GGA-PBEsol predicts that ZnTa₂Si [Pmmm, no. 47] has a volume of 15.3 Å³/atom. GGA-PBEsol predicts that the Ti₂ZrHf₂N₅(110) surface [I4/mmm, no. 139] (6.6 Å thin film) has a work function of 2.47 eV. GGA-PBE predicts that the NiCo₂Ir(110) surface [Pmmm, no. 47] (6.3 Å thin film) (remark: not the ground state) has a magnetic moment of 1.16 μB/atom. MACE-MPA-0 (machine-learned potential) predicts that a 2D sheet of As₂Sb₂SeTe₅ has a formation energy of -0.09 eV/atom. DFT-LDA gives a (001) film of CoSi (about 9 Å thick, with Pd for the outermost Co) a work function of 4.88 eV. PW91 gives a neutral Mg-site vacancy in magnesite (MgCO₃) [R-3c, no. 167] (40-atom host supercell, chemical potentials taken from the elemental phases) a formation energy of 9.16 eV. vdW-DF-cx predicts that Se-site Bi (site 1 of 7) in Mo₃WSSe₇ [P3m1, no. 156] (1 out of 21) (remark: doubtful: it includes the strain energy of another functional's geometry) has a substitution energy of 2.24 eV. PBE+D3 predicts that the ZnCdSeTe(11-20) surface [R3m, no. 160] (8.8 Å thin film) has a calculated smallest direct gap of 1.483 eV. PBE+D4 predicts that a 2D sheet of rhombohedral Sb₂Se₃ (3 monolayers) has an ionization potential of 5.08 eV. Measurements on Sb2Se3 (orthorhombic, Pbnm setting, Pnma) find an ionisation energy of 5.13 eV ((100) face, XPS valence band edge and secondary electron cut-off). rev-vdW-DF2 predicts that a sheet of PbGeCTe [R3m] (1 layer) (remark: doubtful) has a work function of 3.38 eV. HSE06@PBE predicts that AlInSe₃ [R3c, no. 161] has a calculated band gap of 0.99 eV. RPBE predicts that InAl₃Ni₂Co₂ [I4mm, no. 107] (remark: doubtful: it includes the strain energy of another functional's geometry) has a formation energy of -0.36 eV/atom. GGA-PBEsol gives W-site Ta in tetragonal WSi₂ (1 out of 9) a substitution energy of -0.18 eV. GGA-PBEsol gives TiZrO₄ [Pmc2₁, no. 26] a density of 3.043 g/cm³, a mean distance to the nearest neighbour of 1.896 Å, a lattice constant a of 3.854 Å, a lattice constant b of 9.375 Å, a lattice constant c of 6.133 Å and a mean distance from Zr to its 5 nearest neighbours of 2.024 Å. Measurements on TiZrO4 (orthorhombic, Pbcn) find a density of 5.06 g/cm³. GGA-PBEsol predicts that the NiAs-type CrSb(10-10) surface [P6₃/mmc, no. 194] (6.8 Å thin film) has a surface energy of 1.19 J/m2. MACE-MPA-0 (machine-learned potential) predicts that Pt3ZnNi2 [C2/m] has a volume of 13.7 Å³/atom. GGA-PBE gives RbKGeF6 [P3m1] a lattice constant a of 5.865 Å, a lattice constant c of 4.931 Å, a density of 3.518 g/cm³, a mean distance to the nearest neighbour of 2.088 Å and a shortest distance between two atoms of 1.837 Å. PBE+D3(BJ) gives TaHf₂S₂Se₄ [Cm, no. 8] a density of states within about 0.2 eV of the Fermi level of 0.303 states/eV per atom. r²SCAN predicts that a neutral Sb interstitial in rocksalt LaSb [Fm-3m, no. 225] (lanthanum-rich, 32 atoms/cell) has a formation energy of 6.17 eV. SevenNet-l3i5 (machine-learned potential) gives InAl₂ScO₆ [R3, no. 146] a formation energy of -2.73 eV/atom. GGA-PBE gives CuPt-ordered Ga₂AsSb a lattice constant a of 4.235 Å, a lattice constant c of 20.75 Å, a density of 5.195 g/cm³, a mean distance to the nearest neighbour of 2.542 Å and a shortest distance between two atoms of 2.488 Å. GGA-PBEsol predicts that a neutral Te-site vacancy (next to 3 Cd and 1 Hg) in HgCd₂SeTe₂ [P3m1, no. 156] (24-atom simulation cell) has a mean outward shift of the defect site's first shell of neighbours of -0.317 Å and a largest shift of a host atom of 2.234 Å. r²SCAN gives Th-site Zr in GaRhTh [P-62m, no. 189] (doped with 11.1% zirconium) a lattice constant a of 7.166 Å, a lattice constant c of 4.035 Å, a mean distance from the doped site to its 11 nearest neighbours of 3.053 Å and a change in volume per atom of -1.732 %. DFT-LDA gives In4AlGaAs6 [Cm] (remark: doubtful: it includes the strain energy of another functional's geometry) an energy of mixing from In2GaAs3 and In2AlAs3 in the Cm structure of 0.526 meV/atom.